Simulation summary

tetragonal NaCuCl2 [No. 123] by PET-OMat-S (machine-learned potential) -> Hill-averaged shear modulus G_H 14.19 GPa, VRH Young's modulus 37.82 GPa, second-order elastic constant C11 54.57 GPa, second-order elastic constant C12 28.38 GPa, second-order elastic constant C13 27.82 GPa, second-order elastic constant C33 61.03 GPa
ScBAl2N4 [Pm] by MACE-MPA-0 (machine-learned potential) -> ΔE_f -1.2 eV atom⁻¹
orthorhombic GeSb2Se2Te2 [No. 44] by PBEsol -> volume 29 Å3/atom
trigonal ordered Si0.5Ge0.25Sn0.25 [No. 156], (0001)-plane biaxial strain: -1.5% by PET-OMat-S (machine-learned potential) -> ΔE vs. the undeformed cell 0.382 meV/atom, average in-plane normal stress (+ tensile, − compressive) -0.306 GPa
monoclinic Sc2Y3AlN6 [No. 10] by SevenNet-l3i5 (machine-learned potential) (remark: without LO-TO splitting) -> maximum zone-center phonon frequency (no LO-TO splitting) 616 cm-1
NaCuF2 [P4/mmm] by r²SCAN+D3(BJ) (remark: doubtful) -> DOS within ~0.2 eV of E_F 0.151 states/eV per atom
H2FeO2, sheet, +0.5% equibiaxial in-plane strain by LDA -> WF 1.4 eV
tetragonal Hf2ZrTiO8 [No. 111], (001)-plane biaxial strain: +0.75% by PBEsol -> ΔE vs. the undeformed cell 1.652 meV/atom, average in-plane normal stress (+ tensile, − compressive) 3.235 GPa
TiSi [Cmmm], -2% uniaxial strain along [001] by PBEsol -> DOS within ~0.2 eV of E_F 0.592 states/eV per atom, mean carrier speed at the Fermi energy 4.580 10⁵ m/s, ΔE vs. the undeformed cell 2.944 meV/atom, uniaxial normal stress (compression negative) -3.479 GPa
monoclinic ordered Ta0.5Nb0.5P [No. 5], (010)-plane biaxial strain: +1% by PBE -> lattice constant a 4.775 Å, b-axis lattice constant 11.31 Å, cell parameter along the c axis 7.545 Å, crystallographic density D_x 8.650 g/cm^3, average distance from each atom to its closest neighbor 2.542 Å, shortest Nb–neighbor distance in the first coordination shell 2.541 Å
trigonal In2Ag4Cl5Br [No. 156], (10-10)-plane biaxial strain: +1% by SevenNet-0 (machine-learned potential) -> ΔE vs. the undeformed cell 0.364 meV/atom, average in-plane normal stress (+ tensile, − compressive) 0.188 GPa
tetragonal Sr2HfMnO6 [No. 123], (001)-plane biaxial strain: -2.4% by PBEsol (remark: not the ground state) -> magnetic moment 0.3 μB per atom
tetragonal CaAl2ZrO6 [No. 123] by AM05 -> volume 10 Å3/atom
rhombohedral CuGaCr2Se6 [No. 146], uniaxially strained by +1% along [0001] by LDA -> magnetic moment 0.4 μB per atom
TiO2(B), biaxially strained by +2.4% in the (001) plane, cell otherwise fixed by LDA -> electron band mass 2.23 mₑ [measured: unstrained TiO2 (anatase, I41/amd): electron mass = 1 m_e (smallest effective mass, slightly oxygen-deficient)]
rhombohedral TiVCN [No. 160], with the lattice vectors of TiNbCN by LAK -> DOS within ~0.2 eV of E_F 0.476 states/eV per atom, mean carrier speed at the Fermi energy 3.841 10⁵ m/s
face-centered cubic Pb by PBEsol -> volume 30 Å3/atom [measured: volume = 30.33 Å³/atom (diffraction)]
rhombohedral ordered MgS0.5Se0.5 [No. 166], (11-20)-plane biaxial strain: +1.2% by PBEsol+D3(BJ) (remark: doubtful) -> electron band mass 0.30 mₑ
In4AlGaSe6, sheet by PBEsol (remark: doubtful) -> conduction band minimum below the vacuum level 4.2 eV
tetragonal NiRu [No. 123], with the lattice vectors of NiFe by PET-OMat-S (machine-learned potential) -> bulk modulus B_0 405 GPa
Ge [Ia-3], at 3 GPa by PBEsol -> lattice constant a 6.853 Å, crystallographic density D_x 5.995 g/cm^3, average distance from each atom to its closest neighbor 2.445 Å, shortest Ge–neighbor distance in the first coordination shell 2.445 Å, d_max from Ge to its first coordination shell 2.460 Å, ΔV/V_0 -4.091 % [measured: Ge (Ia-3) at ambient pressure: a = 6.932 Å; Ge (δ, cubic, Ia-3): density = 5846 kg/m³ (metastable, decompressed from high pressure)]
calcite LuBO3 by PBEsol -> static dielectric constant κ 13
Pb2FeNbO6 [P4/mmm], -1.5% biaxial strain in the (100) plane by PBEsol -> cell parameter along the c axis 7.788 Å, crystallographic density D_x 9.030 g/cm^3, average distance from each atom to its closest neighbor 2.082 Å, shortest O–neighbor distance in the first coordination shell 1.934 Å, d_max from O to its first coordination shell 1.998 Å, lattice strain perpendicular to the (100) planes 1.078 % [measured: unstrained PbNb0.5Fe0.5O3 (alloy, rhombohedral perovskite, R3m): density = 8.47 g/cm³ (ceramic, 298 K, X-ray density, X-ray diffraction)]
spinel LiV2O4, initial structure: Imma by MACE-MPA-0 (machine-learned potential) -> volume 11 Å3/atom [measured: volume = 10.00 Å³/atom (295 K, diffraction)]
orthorhombic Sc3AlB2N6 [No. 38] by rev-vdW-DF2 -> volume 11 Å3/atom
orthorhombic Cs2Sn2Br3I3 [No. 65], uniaxially strained by -0.5% along [100] by SevenNet-l3i5+D3(BJ) (machine-learned potential) -> ΔE vs. the undeformed cell 0.131 meV/atom, uniaxial normal stress (compression negative) -0.201 GPa
trigonal ordered Cd0.5Hg0.5Te [No. 156] by PBE -> crystallographic density D_x 6.451 g/cm^3, average distance from each atom to its closest neighbor 2.872 Å, lattice constant a 4.688 Å, cell parameter along the c axis 7.684 Å, average nearest-neighbor distance at the 4-coordinate Hg site 2.878 Å
GaAl2 [C2/c], at 12 GPa by PET-OMAD-S (machine-learned potential) -> volume 15 Å3/atom
SnBiInTe4, sheet by HSE06@PBE -> theoretical band gap E_g 0.6 eV
rock-salt PbTe [No. 225] by PBEsol -> volume 33 Å3/atom [measured: volume = 33.73 Å³/atom (diffraction)]
tetragonal BiAlO3 [No. 99] by PW91 -> theoretical band gap E_g 1.9 eV
brucite-type H2CdO2, (0001)-plane biaxial strain: -0.5% by PBE+D3(BJ) -> volume 10 Å3/atom [measured: unstrained H2CdO2 (Cm): volume = 9.85 Å³/atom (diffraction)]